Simulation summary

Formula, Symmetry, Case, experiment, Functional, Remark, Volume [Å³ per atom]
PtPdMn2, P4mm, -, -, GGA-PBE, not the ground state; doubtful, 14.3
tetragonal Sc2ZnSi, P4/mmm, pressurized to 1.5 GPa, -, GGA-PBEsol, -, 17.3
tetragonal Mg6CdFeO8, P4/mmm, -, -, PET-OMat-S (machine-learned potential), -, 10.5
TaW2, Fmmm, +1.2% biaxial strain in the (001) plane, -, EAM (force field), -, 16.7
tetragonal Si2CGe, P-4m2, -, -, PET-OMAD-S (machine-learned potential), -, 15.0
trigonal NbSiC2, P-3m1, -, -, PET-OMAD-S (machine-learned potential), -, 11.7
L12 trinickel aluminide, -, -, -, vdW-DF, -, 11.9
tetragonal LaPd2As2, I4/mmm, -, -, revPBE, -, 20.6
cubic perovskite cesium magnesium fluoride, -, under biaxial strain of +0.8% in the (001) plane, -, PET-MAD-S 1.6 (machine-learned potential), -, 14.9
rhombohedral TaNbC2, R-3m, under biaxial strain of +2.4% in the (0001) plane, -, GGA-PBE, -, 11.6
KBe2BO3F2, R32, -0.8% uniaxial strain along [11-20], unstrained KBe2BO3F2 (R32): volume 11.78 Å³/atom (diffraction), GGA-PBEsol, -, 11.8
orthorhombic MgZn4O5, Imm2, -, -, PET-MAD-S 1.6 (machine-learned potential), -, 11.8
titanium aluminum carbide 312 MAX phase, -, under biaxial strain of -0.5% in the (0001) plane, -, GGA-PBEsol, -, 12.3
W2Mo2S3Te5, Pm, +1.5% uniaxial strain along [100], -, PBE+D3(BJ), -, 22.1
trigonal Al2NP, P3m1, under biaxial strain of -2% in the (11-20) plane, -, GGA-PBE, -, 14.9
RuSe2, P63/mmc, -, RuSe2 (Pa-3): volume 17.42 Å³/atom (diffraction), PBE+rVV10L, -, 20.4
monoclinic PtPd2NiSi4, Pm, -, -, MACE-MPA-0 (machine-learned potential), -, 14.3
tetragonal CoPdGe, P4/nmm, -, -, SevenNet-0 (machine-learned potential), -, 13.7
rhombohedral PtTe, R-3m, under biaxial strain of -1.2% in the (10-10) plane, unstrained PtTe (R-3m): volume 22.65 Å³/atom (diffraction), optB88-vdW, -, 24.1
tetragonal CaZrV2O8, I-4m2, -, -, PBE+U, -, 13.1
tetragonal BaPbZr2O6, I4mm, -, -, GGA-PBEsol, -, 14.6
NbW2SiGe5, Cm, -, -, GGA-PBEsol, -, 15.0
monoclinic SnZn3O4, C2/m, -, -, LDA, -, 11.4
monoclinic HfZrSi2, P21/m, under biaxial strain of +1% in the (001) plane, -, CHGNet 0.3.0 (machine-learned potential), -, 17.6